Calculated properties

## Sc2V2C3 [C2/m, monoclinic]
DFT (r2SCAN) results
mean atomic volume: 12.3 Å³/atom

## triclinic nickel metavanadate
r²SCAN+U results
mean atomic volume: 10.9 Å³/atom
experimental value: volume = 10.88 Å³/atom (diffraction)

## Na6VO4(O2)2 [P21/m, monoclinic]
DFT (r2SCAN) results
mean atomic volume: 14.0 Å³/atom

## ordered W0.5Mo0.5Pt2 [Pmmm, orthorhombic]
DFT (r2SCAN) results
mean atomic volume: 15.1 Å³/atom

## Zn19Hf3Zr16NbN40 [Cm, monoclinic]
DFT (r2SCAN) results
mean atomic volume: 12.3 Å³/atom

## GeTa4Te4 [Ibam, orthorhombic]
r²SCAN+rVV10 results
mean atomic volume: 26.8 Å³/atom

## Na3Li8CuAl12O24 [P-3m1]
hybrid DFT (HSE06) results
mean atomic volume: 8.4 Å³/atom

## chalcopyrite-type LiPN2
DFT (r2SCAN) results
mean atomic volume: 9.3 Å³/atom
experimental value: volume = 9.31 Å³/atom (diffraction)

## Cu2WTe4 [P-421c, tetragonal]
rev-vdW-DF2 results
mean atomic volume: 30.3 Å³/atom

## ordered In1.5Al0.5O3 [R-3, rhombohedral]
DFT (r2SCAN) results
mean atomic volume: 11.8 Å³/atom

## ScAl3O6 [Pna21, orthorhombic]
hybrid DFT (HSE06) results
mean atomic volume: 9.8 Å³/atom

## CoNi2Al3Si4 [I4/mmm]
DFT (r2SCAN) results
mean atomic volume: 13.2 Å³/atom

## Hf6Co16Ga7 [Fm-3m]
DFT (r2SCAN) results
mean atomic volume: 13.4 Å³/atom

## Ti4AlO2 [P63/mmc, hexagonal]
DFT (r2SCAN) results
mean atomic volume: 12.5 Å³/atom

## La2ZnO4 [P42/ncm, tetragonal]
r²SCAN+U results
mean atomic volume: 14.1 Å³/atom

## MnTi3O8 [P-4m2]
hybrid DFT (HSE06) results
mean atomic volume: 11.0 Å³/atom

## BiInTe [Pnma, orthorhombic]
r²SCAN+rVV10 results
mean atomic volume: 34.5 Å³/atom

## dimorphite (tetraarsenic trisulfide)
r²SCAN+rVV10 results
mean atomic volume: 26.5 Å³/atom
experimental value: volume = 26.08 Å³/atom (diffraction)

## Ag3TiCl6 [P-31c, trigonal]
DFT (r2SCAN) results
mean atomic volume: 23.5 Å³/atom

## K2Mg3Cl8 [R-3m, rhombohedral]
r²SCAN+rVV10 results
mean atomic volume: 26.0 Å³/atom

## NaSr2CrO4(SO4)(OH) [P3121]
DFT (PBEsol) results
mean atomic volume: 13.2 Å³/atom

## LuAsO3 [Pnma, orthorhombic]
DFT (r2SCAN) results
mean atomic volume: 13.2 Å³/atom

## LuSc4RhPd3Cu [P4/nmm]
DFT (r2SCAN) results
mean atomic volume: 18.0 Å³/atom

## Y7TiIr16O48 [P31m, trigonal]
DFT (r2SCAN) results
mean atomic volume: 12.2 Å³/atom

## CdPoO3 [R3c]
DFT (r2SCAN) results
mean atomic volume: 15.0 Å³/atom

## Ti3NiSi3 [C2/m, monoclinic]
DFT (r2SCAN) results
mean atomic volume: 14.1 Å³/atom

## SrGa2O4 [Pnma]
DFT (r2SCAN) results
mean atomic volume: 11.0 Å³/atom
experimental value: SrGa2O4 (P21/c): volume = 14.42 Å³/atom (diffraction)

## Al16GeSb15 [I-43m, cubic]
revTPSS results
mean atomic volume: 29.5 Å³/atom

## Ta3Co2Au2 [I4/mmm]
DFT (r2SCAN) results
mean atomic volume: 15.8 Å³/atom

## olivine-type CaMnGeO4
DFT (r2SCAN) results
mean atomic volume: 13.1 Å³/atom

## HfPt7Cu [P312]
DFT (r2SCAN) results
mean atomic volume: 15.3 Å³/atom

## Ge2Si [I4/mmm, tetragonal]
DFT (r2SCAN) results
mean atomic volume: 23.1 Å³/atom